Compound & Space group & Case & Theory & Remark & Result & experimental value \\
\hline
Cu$_2$TeSe & P-6m2, No. 187 & - & DFT-PBE & - & DOS near E$_F$ (about ±0.2 eV) 0.571 states/eV per atom; average Fermi velocity 6.156 10⁵ m/s & - \\
niobium arsenide & I4$_1$md, No. 109 & biaxially strained by +1% in the (110) plane & DFT-PBEsol & - & calculated energy gap 0.0 eV & unstrained NbAs (I41md): band gap 0 eV (a metal, no gap) \\
In3As2Sb & Imm2 & - & optB88-vdW & - & E$_{form}$ -0.2 eV/atom & - \\
SrFeO2 & P4/mmm & no spin & DFT-r2SCAN & - & DOS near E$_F$ (about ±0.4 eV) 0.950 states/eV per atom & - \\
rutile titanium dioxide & P4$_2$/mnm, No. 136 & biaxially strained by +0.75% in the (001) plane & WC & - & elastic strain energy 1.331 meV per atom; mean biaxial stress (tension positive) 2.701 GPa & - \\
anatase VO2 & I41/amd & on the lattice of TiO2 & DFT (LDA) & - & net magnetization 0.3 μ_B/atom & - \\
InGaN$_2$ & P3m1, No. 156 & - & DFT-PBE & - & mass density 6.345 g/cc; avg. NN distance r$_{NN}$ 2.028 Å; cell parameter a 3.398 Å; length of lattice vector c 16.69 Å; average distance from the In site to its 4 nearest neighbors 2.143 Å & - \\
rock salt hafnium nitride & - & - & MS2 & - & average volume per atom 11 Å³ per atom & volume 11.53 Å³/atom (diffraction) \\
W2Mo2S5Se3 & Cm & - & PBE+D3(BJ) & - & average volume per atom 18 Å³ per atom & - \\
Sn$_2$CuAu & R3, No. 146 & - & PET-OMAD-S (machine-learned potential) & - & lowest ω$_{opt}$(Γ) (< 0 if imaginary) 52.16 1/cm & - \\
Mo$_3$NbN$_4$ & P-6m2, No. 187 & +1% biaxial strain in (0001), no Poisson relaxation & DFT-PBE & - & elastic strain energy 4.446 meV per atom; mean biaxial stress (tension positive) 7.135 GPa & - \\
TaScMg$_2$ & Pmm2, No. 25 & biaxially strained by +0.8% in the (001) plane & DFT-PBEsol & - & DOS near E$_F$ (about ±0.2 eV) 0.936 states/eV per atom; elastic strain energy 0.528 meV per atom; mean biaxial stress (tension positive) 0.799 GPa & - \\
CrNaK$_3$Cl$_6$ & R-3m, No. 166 & - & DFT (LDA) & - & calculated energy gap 0.0 eV & - \\
MnCuO$_2$ & P-1, No. 2 & biaxially strained by -1.2% in the (100) plane & vdW-DF-cx & doubtful & directionally averaged hole effective mass (harmonic mean) 2.111 mₑ & - \\
Fe2Co4InSb & R-3m & +2.25% shear strain between [11-20] and [1-100] & DFT-PBE & - & maximum atom-resolved spin moment 2.938 μ_B; elastic strain energy 1.413 meV per atom; shear stress 1.465 GPa & - \\
InRbBr$_4$ & P2$_1$/c, No. 14 & - & HSE06@PBE & - & calculated energy gap 3.0 eV & - \\